Calculated properties

Crystal  Symmetry  Theory  Average volume per atom [A^3/atom]  measured
Hf2ZrAlN  Cmcm  r²SCAN  17  -
PtSbSe  P213  GGA-PBE  22  -
ZrTaIr$_6$B$_2$  Fm-3m, no. 225  r²SCAN  14  -
Gd$_3$Mg$_5$Ag  P-62m, no. 189  GGA-PBE  26  -
Mn$_3$Sb$_2$  P4$_2$/mcm, no. 132  r²SCAN+rVV10  24  -
β-copper(I) iodide  P6$_3$mc, no. 186  r²SCAN+D3  27  volume = 28.51 Å³/atom (diffraction)
CaBiI3  C2/m  r²SCAN+rVV10  41  -
Li3(BF4)F2  P21/m  GGA-PBE  10  -
LuThPt$_2$  P2$_1$/m, no. 11  r²SCAN  23  -
CoRh  P6$_3$/mmc, no. 194  GGA-PBEsol  12  -
Ca6Rh  R-3  r²SCAN+rVV10  38  -
Cu$_3$Co$_3$O$_8$  R-3m, no. 166  r²SCAN+U  10  -
HfNi$_2$ZnSb$_2$  R3m, no. 160  r²SCAN  18  -
LaCoAl$_2$  Cmcm, no. 63  r²SCAN  19  -
Ba3BS4Cl  I4/mcm  GGA-PBE  25  -
thorium oxyfluoride  P2$_1$/c, no. 14  GGA-PBE  16  -
FeSiF6  P-1, triclinic  r²SCAN+U  11  -
Na$_3$CoO$_4$  P-1, no. 2  r²SCAN  11  -
K$_2$Be$_2$MnS$_4$  C2/c, no. 15  r²SCAN  20  -
Sr$_2$NiFeO$_6$  P4/mmm, no. 123  r²SCAN  11  -
Zr$_3$MnSb$_5$  P6$_3$/mcm, no. 193  r²SCAN  23  -
MnSr3AsF5  P4/nmm, tetragonal  r²SCAN+U  18  -
BaH2  P63/mmc  r²SCAN  17  BaH2 (Pnma): volume = 18.54 Å³/atom (diffraction)
Ru$_2$B$_3$  P6$_3$/mmc, no. 194  r²SCAN  9  volume = 9.36 Å³/atom (diffraction)
chromium(II) iodide  P-31m, no. 162  r²SCAN+rVV10  31  CrI2 (Cmc21): volume = 33.43 Å³/atom (diffraction)
NaMnAsO$_4$  R-3, no. 148  r²SCAN+U  14  NaMnAsO4 (Pnma): volume = 12.76 Å³/atom (diffraction)
Ca$_2$MoO$_4$  C2/m, no. 12  r²SCAN  15  -
barium magnesium carbonate  R-3m, no. 166  GGA-PBE  13  volume = 12.21 Å³/atom (diffraction)
W$_2$MnB$_2$  P4/mbm, no. 127  r²SCAN  11  volume = 10.58 Å³/atom (diffraction)
Sc$_2$Pt$_2$Al  P4/mbm, no. 127  r²SCAN  18  -
RbZnPS$_4$  I-4, no. 82  r²SCAN+rVV10  25  -
MgGeO$_2$(OH)$_2$  P2$_1$/c, no. 14  r²SCAN  8  -